Formula & Symmetry & System & experiment & Theory & Remark & Volume [Å³ per atom] \\
\hline
CuZr & Cm & - & - & PBEsol & - & 16.9 \\
Ta2W & Fmmm & +0.75% uniaxial strain along [100] & - & PET-OMAD-S (machine-learned potential) & - & 16.9 \\
AlIn$_{3}$NSb$_{3}$ & R3m & - & - & PET-MAD-S 1.6 (machine-learned potential) & - & 27.4 \\
AuCl$_{6}$MnRb$_{2}$ & P$\bar{3}$m1 & - & - & MACE-MPA-0 (machine-learned potential) & - & 28.7 \\
cadmium(II) telluride (CdTe) & P6$_{3}$/mmc & - & CdTe (F-43m): volume 34.01 Å³/atom (diffraction) & revPBE+D3(BJ) & - & 26.9 \\
LaScN2 & P4/mmm & - & - & MACE-MPA-0 (machine-learned potential) & - & 15.5 \\
Ba2Ag2CSe & P-6m2 & at 1.5 GPa & - & PBE & - & 24.9 \\
SeTe$_{3}$Zn$_{4}$ & R3m & uniaxially strained by +0.75% along [0001] & - & PBE & - & 28.1 \\
rutile HfO2 & P42/mnm & - & HfO2 (P21/c): volume 11.53 Å³/atom (diffraction) & SevenNet-l3i5 (machine-learned potential) & - & 12.7 \\
S$_{3}$SeSnW & P3m1 & - & - & r2SCAN+D3(BJ) & - & 20.7 \\
CdSnTe$_{2}$ & P4mm & - & - & rev-vdW-DF2 & - & 31.4 \\
MnTe$_{2}$Zn & R3m & - & - & LDA & not the ground state & 27.8 \\
I$_{7}$SeTa$_{3}$ & P6$_{3}$mc & P = 8 GPa & - & PBE+D3(BJ) & - & 25.7 \\
Ag$_{3}$AuCu$_{2}$Sn$_{2}$ & Amm2 & P = 10 GPa & - & LAK & - & 17.1 \\
Ge$_{2}$NbTl & P6$_{3}$mc & - & - & PBE & - & 22.0 \\
KLuS2 & R-3m & at 0.5 GPa & KLuS2 (R-3m) at ambient pressure: volume 24.61 Å³/atom (301 K, diffraction) & r2SCAN & - & 24.5 \\
CsKSn2Br6 & P4/mmm & - & - & PBEsol & - & 38.4 \\
InN$_{3}$Y$_{2}$ & C2/c & - & - & PBE & - & 14.2 \\
NiW & R$\bar{3}$m & - & - & SevenNet-l3i5 (machine-learned potential) & - & 13.8 \\
rhenium selenide sulfide (ReSeS) & P$\bar{3}$m1 & - & - & r2SCAN+D3(BJ) & - & 19.2 \\
trizirconium tetranitride (Zr$_{3}$N$_{4}$) & Fd$\bar{3}$m & - & Zr3N4 (I-43d): volume 10.94 Å³/atom (diffraction) & PBEsol & - & 13.4 \\
CSi11 & Pmm2 & - & - & GFN1-xTB (tight binding) & - & 19.9 \\
EuPbS$_{2}$ & R$\bar{3}$m & - & - & PBE & - & 26.5 \\
O$_{6}$SnSr$_{2}$Ti & Pmm2 & - & - & r2SCAN & - & 12.8 \\